compound, symmetry, system, experiment, theory, remark, result
TiCoCuAl, P4mm, -, -, PBEsol, -, lowest optical phonon at the zone centre (negative if imaginary) 148.7 cm⁻¹
GaAlO3, "R3c, #161", -1% uniaxial deformation along [0001], -, SevenNet-l3i5 (machine-learned potential), -, lowest optical phonon at the zone centre (negative if imaginary) 174.2 cm⁻¹
θ-tantalum nitride, -, ε_biax = +2.4% in the (0001) plane, -, MACE-MPA-0 (machine-learned potential), -, lowest optical phonon at the zone centre (negative if imaginary) 396.8 cm⁻¹
zinc germanium nitride (ZnGeN2), "P-6m2, #187", -, -, PET-OMAD-S (machine-learned potential), -, lowest optical phonon at the zone centre (negative if imaginary) -244.5 cm⁻¹
MnCo3PbGa3, R3, -, -, MACE-MPA-0 (machine-learned potential), doubtful: it relaxed to a cell whose proportions differ from the given one's by over 8%, lowest optical phonon at the zone centre (negative if imaginary) 63.64 cm⁻¹
wurtzite BeSe, P63mc, +1.5% biaxial strain in the (0001) plane, unstrained BeSe (F-43m): electronic permittivity 6.1, PBEsol, -, lowest optical phonon at the zone centre (negative if imaginary) 94.80 cm⁻¹; mean electronic relative permittivity 6.087
1T-tin disulfide, -, ε_biax = -1% in the (0001) plane, -, MACE-MPA-0+D3(BJ) (machine-learned potential), -, lowest optical phonon at the zone centre (negative if imaginary) 202.5 cm⁻¹
Pb6ZnSe7, R-3m, -, -, MACE-MPA-0 (machine-learned potential), -, lowest optical phonon at the zone centre (negative if imaginary) -45.08 cm⁻¹
ordered Co2Sb0.75As0.25, "P4mm, #99", -, -, SevenNet-l3i5 (machine-learned potential), -, lowest optical phonon at the zone centre (negative if imaginary) -38.03 cm⁻¹
ordered Sc0.8In0.2N, "C2/m, #12", -, -, PET-MAD-S 1.6 (machine-learned potential), -, lowest optical phonon at the zone centre (negative if imaginary) 141.0 cm⁻¹
ordered In0.5Ga0.5N, "P-4m2, #115", -, -, PET-OMat-S (machine-learned potential), -, lowest optical phonon at the zone centre (negative if imaginary) 147.1 cm⁻¹
hexagonal close-packed ruthenium, -, "(10-10) in-plane biaxial strain of -2.4%, no out-of-plane cell relaxation", -, EAM (force field), -, lowest optical phonon at the zone centre (negative if imaginary) 84.03 cm⁻¹
tetragonal PbTiO3, P4mm, -, -, SCAN, doubtful: it relaxed to a cell whose proportions differ from the given one's by over 8%, lowest optical phonon at the zone centre (negative if imaginary) 93.75 cm⁻¹
YGaO3, C2/m, -, -, MACE-MPA-0 (machine-learned potential), -, lowest optical phonon at the zone centre (negative if imaginary) 54.37 cm⁻¹
iron disilicide (FeSi2), "P4/mmm, #123", -, -, r²SCAN, -, lowest optical phonon at the zone centre (negative if imaginary) 237.7 cm⁻¹
Pb2ZrTiO6, R3m, -, -, PBEsol, -, lowest optical phonon at the zone centre (negative if imaginary) -67.25 cm⁻¹